| Crystal | Symmetry | Method | Result | experiment |
|---|---|---|---|---|
| LaZr7Si8 | Cm, No. 8 | r²SCAN | density 5.592 g/cm3; ⟨dNN⟩ 2.611 Å; a 10.84 Å; b-axis lattice constant 7.648 Å; c-axis length 7.181 Å; interaxial angle β in the conventional cell 90.79 ° | - |
| Ta2CrGe3C6 | P3m1, No. 156 | r²SCAN | density 7.681 g/cm3; ⟨dNN⟩ 2.003 Å; a 3.267 Å; c-axis length 16.46 Å; average distance from the Cr site to its 4 nearest neighbors 1.989 Å | - |
| W2GaC | P63/mmc, No. 194 | r²SCAN | density 14.04 g/cm3; ⟨dNN⟩ 2.277 Å; a 3.064 Å; c-axis length 13.07 Å; average distance from the W site to its 3 nearest neighbors 2.122 Å | - |
| V6PdPt | Pm-3, No. 200 | r²SCAN | density 9.190 g/cm3; ⟨dNN⟩ 2.461 Å; a 4.787 Å; average distance from the V site to its 14 nearest neighbors 2.782 Å | - |
| CrNi2Al | P42/mmc, No. 131 | r²SCAN | density 6.737 g/cm3; ⟨dNN⟩ 2.485 Å; a 5.819 Å; c-axis length 5.718 Å | - |
| Ta2Co2AlAs | Pmn21, No. 31 | HSE | density 10.70 g/cm3; ⟨dNN⟩ 2.418 Å | - |
| Li2PbSnS2Se2 | P-421m, No. 113 | HSE | density 4.601 g/cm3; ⟨dNN⟩ 2.536 Å; a 6.574 Å; c-axis length 9.382 Å | - |
| PdSn5Sb4 | I4/mmm, No. 139 | r²SCAN | density 7.251 g/cm3; ⟨dNN⟩ 2.914 Å; a 4.244 Å; c-axis length 30.19 Å; average distance from the Pd site to its 6 nearest neighbors 2.898 Å | - |
| MgNi2O3 | Immm, No. 71 | r²SCAN | density 5.732 g/cm3; ⟨dNN⟩ 2.087 Å; a 2.968 Å; b-axis lattice constant 4.188 Å; c-axis length 8.843 Å; average distance from the Ni site to its 4 nearest neighbors 2.089 Å | - |
| Cd3SbI3 | Pm, No. 6 | r²SCAN | density 4.788 g/cm3; ⟨dNN⟩ 2.814 Å; a 7.668 Å; b-axis lattice constant 4.760 Å; c-axis length 7.982 Å; interaxial angle β in the conventional cell 91.44 ° | - |
| Pb3MgTeSSe2 | C2/m, No. 12 | r²SCAN | density 7.167 g/cm3; ⟨dNN⟩ 2.967 Å; a 28.37 Å; b-axis lattice constant 4.277 Å; c-axis length 7.388 Å; interaxial angle β in the conventional cell 95.04 ° | - |
| Ca8Ir | Fm-3m, No. 225 | r²SCAN | density 2.409 g/cm3; ⟨dNN⟩ 3.020 Å; a 11.22 Å; average distance from the Ir site to its 6 nearest neighbors 2.749 Å | - |
| PbS2 | P42/nmc | rVV10 | density 5.558 g/cm3; ⟨dNN⟩ 2.610 Å; a 4.199 Å; c-axis length 9.194 Å; average distance from the Pb site to its 4 nearest neighbors 2.610 Å | - |
| Y2NiAl4Ge2 | I4/mmm, No. 139 | GGA-PBEsol | density 5.014 g/cm3; ⟨dNN⟩ 2.607 Å; a 4.109 Å; c-axis length 19.21 Å; average distance from the Ni site to its 8 nearest neighbors 2.431 Å | a = 4.137 Å (polycrystal, powder XRD) |
| Lu3MoO | R-3c | r²SCAN | density 11.02 g/cm3; ⟨dNN⟩ 2.439 Å; a 6.486 Å; c-axis length 15.81 Å; average distance from the Mo site to its 3 nearest neighbors 2.974 Å | - |
| HfPdAgAl | P-43m, No. 215 | r²SCAN | density 10.28 g/cm3; ⟨dNN⟩ 2.768 Å; a 6.474 Å | - |